Computed values

When Sc₂TiPd [P4/mmm] is calculated with DFT (PBEsol), the lowest optical phonon at the zone centre (negative if imaginary) is 132.2 cm⁻¹.
When Zn₃InGaSe₆ [R3] is calculated with SevenNet-0 (machine-learned potential), the bulk modulus is 35 GPa.
We ran DFT (PBEsol) on Mg8Pd2Ag4SnSi [C2/m] and found that its density of states within about 0.4 eV of the Fermi level is 0.291 states/eV per atom.
When NiIn2AlO6 [R3] is calculated with DFT (r2SCAN), the net moment is 0.1 μB per atom.
We ran PET-OMat-S (machine-learned potential) on a sheet of WS₂ (biaxially strained in plane by -0.5%) and found that its lowest optical phonon at the zone centre (negative if imaginary) is 288.3 cm⁻¹.
When Cs₂PdO₂ [Immm] is calculated with DFT (r2SCAN), the hole mass (harmonic mean over directions) is 1.521 m_e, the shear modulus (Hill average) is 24.28 GPa, the Young's modulus (Hill average) is 63.79 GPa, the Poisson's ratio (Hill average) is 0.314 and the longitudinal speed of sound in a polycrystal is 3.693 km/s.
When C₁₈H₁₂F₄ [P1̄] (uniaxially strained by -2% along [010]) is calculated with rVV10, the theoretical band gap is 1.4 eV.
We ran MS0 on PbCdSn₂Se₄ [Imma] (remark: doubtful: it includes the strain energy of another functional's geometry) and found that its energy of formation is -0.4 eV per atom.
When BaScGeF [P4/nmm] is calculated with PET-MAD-S 1.6 (machine-learned potential), the bulk modulus is 46 GPa.
When Cd₂SnSe₃ [P3̄m1] is calculated with MACE-MPA-0 (machine-learned potential), the volume is 25 Å³ per atom.
As measured, W5Si3 (I4/mcm) at ambient pressure has a band gap of 0 eV (a metal, no gap). We ran optB86b-vdW on W5Si3 [I4/mcm] (at 12 GPa) and found that its theoretical band gap is 0.0 eV.
We ran DFT (r2SCAN) on Ge₄SPoTe₂ [Fmm2] and found that its theoretical band gap is 0.3 eV.
When Ti₂Ag₃ [Cmcm] is calculated with DFT (PBEsol), the energy of formation is 0.0 eV per atom.
We ran DFT (PBEsol) on CuAgCdSiSe₂Te₂ [P1] and found that its energy of formation is -0.2 eV per atom.
When Fe₈Co [I4/mmm] is calculated with EAM (force field), the lowest optical phonon at the zone centre (negative if imaginary) is 99.67 cm⁻¹.
When Ga₆As₅Sb [Pm] is calculated with GFN1-xTB (tight binding), the volume is 25 Å³ per atom.